First-principles data

With vdW-DF2, we obtain for tetragonal FeGa3 [P42/mnm] a unit-cell edge length a of 6.458 Å and a c lattice constant of 6.857 Å. Measurements on it find a = 6.265, c = 6.557 Å (powder X-ray diffraction with Si internal standard).
With DFT-PBE, we obtain for spinel ZnFe2O4 [Fd-3m] a unit-cell edge length a of 8.495 Å. Experimentally, it has a = 8.44 Å (spinel, 298 K, furnace reacted at 800 C, slightly off stoichiometry, about 5% unreacted oxides, powder X-ray diffraction).
With rev-vdW-DF2, we obtain for delta-VN a unit-cell edge length a of 4.099 Å. Measurements on it find a = 4.124 Å (diffraction).
With B3LYP, we obtain for LiEuPSe4 [Ama2] a unit-cell edge length a of 9.540 Å, a lattice parameter b of 10.306 Å and a c lattice constant of 8.592 Å. Experiment gives LiEuPSe4 (Ama2) a = 10.559, b = 10.415, c = 6.492 Å (crystal structure refinement, on the paper's own axes).
Calculations on chalcopyrite CuGaSe2 [I-42d] with optB88-vdW yield a unit-cell edge length a of 5.677 Å and a c lattice constant of 11.255 Å. Measurements on it find a = 5.614, c = 11.03 Å (chalcopyrite, 298 K).
Calculations on orthorhombic CaGeO3 perovskite with vdW-DF2 yield a unit-cell edge length a of 5.488 Å, a lattice parameter b of 7.673 Å and a c lattice constant of 5.413 Å. Experiment gives CaGeO3 (Pnma) a = 5.261, b = 5.27, c = 7.447 Å (orthorhombic GdFeO3-type perovskite, single crystal, 300 K, Pbnm setting, single-crystal X-ray diffraction, on the paper's own axes).
Calculations on cotunnite-type PbBr2 [Pnma] with vdW-DF-cx yield a unit-cell edge length a of 7.932 Å, a lattice parameter b of 4.711 Å and a c lattice constant of 9.553 Å. Measurements on PbBr2 (Pnma) find a = 8.068, b = 4.767, c = 9.466 Å (diffraction, on the paper's own axes).
Calculations on orthorhombic SrSn2Se4 [Fdd2] with rVV10 yield a unit-cell edge length a of 21.586 Å, a lattice parameter b of 21.630 Å and a c lattice constant of 14.830 Å. Measurements on it find a = 21.892, b = 21.893, c = 13.547 Å (293 K, diffraction, on the paper's own axes).